## Cu4Pt5Co [P4/mmm, No. 123]
EAM (force field) results
remark: without LO-TO splitting
ω_max(Γ): 243 1/cm

## C7H4NiO2S7 [C2/c, No. 15], at 2 GPa
r2SCAN+D3(BJ) results
remark: without LO-TO splitting
ω_max(Γ): 3152 1/cm

## AgIn6Bi [P4/mmm]
MACE-MPA-0 (machine-learned potential) results
remark: doubtful: it relaxed to a cell whose proportions differ from the given one's by over 8%; without LO-TO splitting
ω_max(Γ): 102 1/cm

## InB4P2As3 [Imm2, No. 44]
GFN1-xTB (tight binding) results
remark: doubtful: it relaxed to a cell whose proportions differ from the given one's by over 8%; without LO-TO splitting
ω_max(Γ): 763 1/cm

## W2HfS8 [P-3m1, No. 164]
PET-OMAD-S+D3(BJ) (machine-learned potential) results
remark: doubtful: it relaxed to a cell whose proportions differ from the given one's by over 8%; without LO-TO splitting
ω_max(Γ): 531 1/cm

## ZnCrTa2 [P4/mmm, No. 123]
MACE-MPA-0 (machine-learned potential) results
remark: without LO-TO splitting
ω_max(Γ): 164 1/cm

## GaNb8 [I4/mmm, No. 139]
PBEsol results
remark: without LO-TO splitting
ω_max(Γ): 224 1/cm

## Pd4La2P3 [I-4m2, No. 119]
PBEsol results
remark: without LO-TO splitting
ω_max(Γ): 382 1/cm

## Ta2K2Se3S [P3m1, No. 156]
r²SCAN results
remark: without LO-TO splitting
ω_max(Γ): 364 1/cm

## W2HfC2 [R-3m, No. 166]
MACE-MPA-0 (machine-learned potential) results
remark: without LO-TO splitting
ω_max(Γ): 573 1/cm

## Sn2InPd4Sb [Pmm2, No. 25]
PET-OMat-S (machine-learned potential) results
remark: without LO-TO splitting
ω_max(Γ): 164 1/cm

## Ru3Pt2Ag [Cm]
PET-OMAD-S (machine-learned potential) results
remark: without LO-TO splitting
ω_max(Γ): 233 1/cm

## W5Ti2 [Fmmm, No. 69]
PET-OMat-S (machine-learned potential) results
remark: without LO-TO splitting
ω_max(Γ): 223 1/cm

## monoclinic carbon tetrabromide, at 6 GPa
r2SCAN+D3(BJ) results
remark: without LO-TO splitting
ω_max(Γ): 673 1/cm

## Fe3Pd4 [C2/m]
PET-OMat-S (machine-learned potential) results
remark: without LO-TO splitting
ω_max(Γ): 224 1/cm

## Mg2Cd2ZnTe5 [Imm2]
PBEsol results
remark: without LO-TO splitting
ω_max(Γ): 285 1/cm

## In5P2N2Sb [C2]
MACE-MPA-0 (machine-learned potential) results
remark: without LO-TO splitting
ω_max(Γ): 426 1/cm

## Al5In2As4Sb3 [R3m, No. 160]
PET-OMat-S (machine-learned potential) results
remark: without LO-TO splitting
ω_max(Γ): 357 1/cm

## In3Ag4SbO4S4 [I4mm, No. 107]
SevenNet-0 (machine-learned potential) results
remark: without LO-TO splitting
ω_max(Γ): 508 1/cm

## Cd2BaP2 [P-3m1, No. 164], -3% (11-20) biaxial strain
PET-OMAD-S (machine-learned potential) results
remark: without LO-TO splitting
ω_max(Γ): 284 1/cm
expt.: unstrained Cd2BaP2 (P-3m1): highest zone-centre phonon = 262 cm⁻¹ (powder, Raman)

## Sc3Au2Si4 [C2/m]
SevenNet-l3i5 (machine-learned potential) results
remark: without LO-TO splitting
ω_max(Γ): 403 1/cm

## MoMgF6 [P-31c, No. 163]
PBEsol results
remark: without LO-TO splitting
ω_max(Γ): 659 1/cm

## Al2Ni2PdCu [Amm2, No. 38]
MACE-MPA-0 (machine-learned potential) results
remark: without LO-TO splitting
ω_max(Γ): 313 1/cm

## PtSc6S2 [P-62m, No. 189]
PBEsol results
remark: without LO-TO splitting
ω_max(Γ): 292 1/cm

## Sc3AgAs2Te2 [P-4m2, No. 115]
PET-MAD-S 1.6 (machine-learned potential) results
remark: without LO-TO splitting
ω_max(Γ): 283 1/cm

## Sn5Pb3Si2 [Imm2]
PET-MAD-S 1.6 (machine-learned potential) results
remark: without LO-TO splitting
ω_max(Γ): 300 1/cm

## C13H12N2O2 [P-1], at 3 GPa
PET-OMat-S+D3(BJ) (machine-learned potential) results
remark: without LO-TO splitting
ω_max(Γ): 3151 1/cm

## CrNaTe2 [P-3m1, No. 164]
PET-OMat-S (machine-learned potential) results
remark: without LO-TO splitting
ω_max(Γ): 224 1/cm

## Sc2SrS4 [I422, No. 97]
PET-MAD-S 1.6 (machine-learned potential) results
remark: without LO-TO splitting
ω_max(Γ): 399 1/cm

## carbon dioxide [P42/mnm, No. 136], at 4 GPa
PBEsol+D3(BJ) results
remark: without LO-TO splitting
ω_max(Γ): 2371 1/cm
expt.: CO2 (alpha-CO2 (cubic), Pa-3): highest zone-centre phonon = 2344 cm⁻¹ (film, 65 K, infrared transmission spectroscopy)

## AlPdFe2C [P4/mmm, No. 123]
PET-OMat-S (machine-learned potential) results
remark: without LO-TO splitting
ω_max(Γ): 643 1/cm

## C10H4Br2N4S4 [P21/c, No. 14], at 2 GPa
r2SCAN+D3(BJ) results
remark: without LO-TO splitting
ω_max(Γ): 3250 1/cm